Simulation summary

formula; space group; theory; result; lab value
spinel MgIn2O4; Fd-3m; the study of doping limits (r2SCAN, against HSE06's band edges); "p-type doping limit above the valence-band top 2.01 eV; n-type doping limit below the conduction-band bottom -0.26 eV"; -
Bi12SiO20; I23; r²SCAN; bulk modulus 63 GPa; bulk modulus = 63 GPa (powder, synchrotron X-ray diffraction under pressure)